We ran DFT-PBEsol on the (1 1 0) surface of monoclinic Zr4ZnIn [C2/m, No. 12] (14.5 Å film) and found that its surface formation energy is 1.72 J/m². When orthorhombic Co6HfZrTiSi6 [Fmm2, No. 42] is calculated with DFT (LDA) (remark: doubtful: it includes the strain energy of another functional's geometry), the formation energy is -0.83 eV per atom. When a substitutional Si impurity at the P site (Si_P) (next to 2 Nb and 4 Ta) in triclinic TaNbAsP [P1, No. 1] (1 in 12) is calculated with PET-MAD-S 1.6 (machine-learned potential), the ΔE_sub is 1.31 eV. We ran hybrid DFT (HSE06) on the (0001) surface of hexagonal Pt3Sn [P63/mmc, No. 194] (9.2 Å film) and found that its DOS within ~0.2 eV of E_F is 0.361 states/eV per atom. When F substituting for O (site 3 of 3) in Ba2YFe3O8 [P4/mmm] (6.25% F) is calculated with HISS (remark: not the ground state), the DOS within ~0.4 eV of E_F is 0.048 states/eV per atom, the degree of spin polarisation around E_F is -96.66 %, the net spin magnetic moment per cell is 29 μ_B and the largest atomic spin magnetic moment is 4.197 μ_B. When the (010) surface of Ca2CdAs2 [Cmc21] (16.2 Å film) is calculated with DFT-PBEsol, the ionization potential (IP) is 3.32 eV. When Ca2Ti2S3O3 [Fmm2] is calculated with DFT (r2SCAN), the formation energy is -2.57 eV per atom. When a neutral Ni vacancy defect (Vac_Ni) (12-fold site) in orthorhombic Ni5Si2 [Cccm, No. 66] (28-atom cell) is calculated with r²SCAN+rVV10, the DOS within ~0.4 eV of E_F is 0.543 states/eV per atom. We ran DFT (r2SCAN) on a neutral Sc vacancy defect (Vac_Sc) in tetragonal LaSc2Ga2 [I4/mmm, No. 139] (25-atom cell, from the pure elements) and found that its defect formation energy is 1.95 eV. When trigonal CaIr2O6 [P-31m, No. 162] is calculated with hybrid DFT (HSE06), the computed electronic band gap is 0.00 eV. When Ge substituting for Ga (12-fold site) in ZrIrGa5 [P4/mmm] (1 in 20) is calculated with hybrid DFT (HSE06), the ΔE_sub is 0.64 eV. We ran DFT (r2SCAN) on Ti substituting for Sc in thortveitite-type Sc2Ge2O7 [C2/m] (1 in 6) (remark: doubtful: the cell's symmetry or starting geometry may have kept it from a lower structure) and found that its lattice parameter along the a axis is 6.696 Å, its unit cell dimension b is 8.477 Å, its lattice constant c is 4.929 Å, its ⟨d⟩ from the doped site to its 6 NNs is 2.037 Å and its ΔV_atom/V_atom is -0.908 %. When monoclinic PdNiSn [P21/m, No. 11] is calculated with hybrid DFT (HSE06) (remark: doubtful: it includes the strain energy of another functional's geometry), the formation energy is -0.45 eV per atom. We ran DFT (LDA) on a slab cut parallel to the (001) plane of Ir6NiGa5 (about 13 Å thick ({110} on the underlying cubic axes), with Al for the outermost Ga) and found that its magnetic moment per atom is 0.00 μ_B/atom. When a substitutional Re impurity at the Cu site (Re_Cu) in beta-CuCNS [P63mc, No. 186] (1 in 8) is calculated with DD-r²SCANH, the computed widest band gap in the vicinity of the Fermi level is 2.247 eV and the computed electronic gap between occupied and empty levels is 2.247 eV. Experiment gives undoped CuCNS (P63mc) a band gap of 3.6 eV. When a neutral Ca vacancy defect (Vac_Ca) in trigonal CaAuAl [P31m, No. 157] (27-atom cell) is calculated with DFT (r2SCAN), the mean radial displacement of the defect's first coordination shell (positive outward) is -0.055 Å and the maximum host-atom displacement Δr_max is 0.166 Å. When the (11-20) surface of V2SnO6 [P-31m] (4.9 Å film) is calculated with DFT (r2SCAN), the ionization potential (IP) is 6.87 eV. We ran DFT-PBEsol on a neutral Zr vacancy defect (Vac_Zr) in monoclinic Sr2ZrTiO6 [C2/m, No. 12] (40-atom cell) (remark: doubtful: the moment doesn't fit the electron count, so bands are partly filled on this k-mesh) and found that its net spin magnetic moment per cell is 3.778 μ_B and its largest atomic spin magnetic moment is 0.437 μ_B. When tetragonal Ti3Mn2 [P4/mmm, No. 123] is calculated with DFT-PBEsol, the DOS within ~0.4 eV of E_F is 1.282 states/eV per atom, the degree of spin polarisation around E_F is -17.51 % and the largest atomic spin magnetic moment is 0.782 μ_B. When rhombohedral cesium nickel fluoride (CsNiF3) [R3m, No. 160] is calculated with DFT (r2SCAN), the largest atomic spin magnetic moment is 1.738 μ_B. When CsNiF3 (P63/mmc) is measured, the ordered moment is 2.26 μB (for Ni, neutron diffraction). When Al2Ga3NP4 [C2] is calculated with GFN1-xTB (tight binding), the polycrystalline longitudinal elastic wave velocity v_l is 6.124 km s⁻¹, the isotropic aggregate V_S is 3.462 km s⁻¹ and the elastic Debye temperature θ_D is 423.3 K. When a slab cut parallel to the (110) plane of TiMo2 (about 11 Å thick, with Al for the outermost Ti) is calculated with optB88-vdW, the DOS within ~0.2 eV of E_F is 0.865 states/eV per atom. When a substitutional I impurity at the Se site (I_Se) in tetragonal Pd5HgSe [P4/mmm, No. 123] (1 in 4) is calculated with DFT (r2SCAN), the lattice parameter along the a axis is 4.063 Å, the lattice constant c is 7.188 Å, the ⟨d⟩ from the doped site to its 8 NNs is 2.649 Å and the ΔV_atom/V_atom is 2.255 %. We ran hybrid DFT (HSE06) on the (110) surface of RuRhZnSn [F-43m] (6.5 Å film) (remark: doubtful: it includes the strain energy of another functional's geometry) and found that its surface formation energy is 1.77 J/m². We ran HISS on the (1 0 0) surface of orthorhombic AgPS [Pnma, No. 62] (17.7 Å film) and found that its ionization potential (IP) is 5.27 eV. We ran DFT (r2SCAN) on a substitutional W impurity at the Se site (W_Se) in cubic Rb2SeCl6 [Fm-3m, No. 225] (1 in 4) (remark: doubtful: the run may have ended in a false, metastable or unconverged electronic or spin state) and found that its ΔE_sub is -2.89 eV. When Au2Ag3 [C2/m] is calculated with optB86b-vdW (remark: doubtful: it includes the strain energy of another functional's geometry), the formation energy is -0.06 eV per atom. When a two-dimensional (2D) nanosheet of LiSnBr3 is calculated with DFT (LDA), the CBM depth below vacuum is 4.02 eV. We ran rVV10 on Sb3GaSe6 [Cmc21] and found that its lattice parameter along the a axis is 11.36 Å, its unit cell dimension b is 14.07 Å and its lattice constant c is 7.028 Å. When a slab cut parallel to the (110) plane of Ta3Ag2 (about 7 Å thick) is calculated with hybrid DFT (HSE06), the computed electronic band gap is 0.00 eV. We ran DFT (r2SCAN) on Ru substituting for Fe in Fe3Ge [Pm-3m] (1 in 24) and found that its DOS within ~0.4 eV of E_F is 0.487 states/eV per atom, its degree of spin polarisation around E_F is -8.29 % and its largest atomic spin magnetic moment is 2.794 μ_B. When a neutral La interstitial (La_i) in hexagonal CaLaNi4Ge2 [P-6m2, No. 187] (32-atom cell, from the pure elements) is calculated with DFT-PBEsol, the defect formation energy is 1.37 eV.